Calculated properties

We ran HSE06 on trigonal Al1 Ge1 P1 (P3m1) and found that its calculated bandgap energy is 1.29 eV.
When monoclinic Al3 As3 Ga1 P1 (Pm) is calculated with PBEsol, the volume per atom is 22.2 Å³/atom.
We ran PBEsol on orthorhombic Al3 Cu5 (Cmmm) (same cell size and shape as Ag5Al3) and found that its mean nearest-neighbour (NN) spacing is 2.708 angstrom and its average Cu-site bond length (first coordination sphere) is 2.907 angstrom.
We ran SOGGA on hexagonal Au1 Ca1 Si2 (P63/mmc) and found that its lowest q = 0 optical phonon frequency ν_opt (minus sign if imaginary) is 34.76 cm-1.
When tetragonal Bi1 Nb2 O8 Sb1 (I-4) is calculated with PBEsol, the volume per atom is 12.9 Å³/atom.
When Cs3RbNa4Se2Te2 (I4mm) is calculated with LMBJ, the harmonic average of the effective mass of holes over crystal directions is 1.436 m_e.
We ran r²SCAN on monoclinic Al3 B1 N1 P3 (Cm) and found that its volume per atom is 15.6 Å³/atom.
When rhombohedral Co1 La2 Si1 (R3m) is calculated with PBEsol (remark: without LO-TO splitting), the highest optical phonon frequency at Γ is 346 cm-1.
We ran GAM on orthorhombic Ga2 In1 N3 (Imm2) ((100) in-plane biaxial strain of +2%) and found that its energy difference ΔE with respect to the unstrained lattice is 9.680 meV per atom and its average of the two in-plane principal stresses (tension taken as positive) is 5.805 GPa.
We ran PET-MAD-S 1.6 (machine-learned potential) on rhombohedral Ag2 Cl6 Mg1 Sn1 (R3) and found that its lowest q = 0 optical phonon frequency ν_opt (minus sign if imaginary) is 34.51 cm-1.
When monoclinic Cd2 K2 O1 Se2 (C2/m) ((010) in-plane biaxial strain of +1.5%) is calculated with SevenNet-0 (machine-learned potential), the volume per atom is 27.4 Å³/atom.
When rhombohedral Ga1 S1 (R-3m) is calculated with evGW@r2SCAN, the calculated bandgap energy is 2.88 eV. In the lab, Ga1 S1 (3-layer polytype, R-3m) shows a band gap of 2.55 eV (film, room-temperature photoluminescence).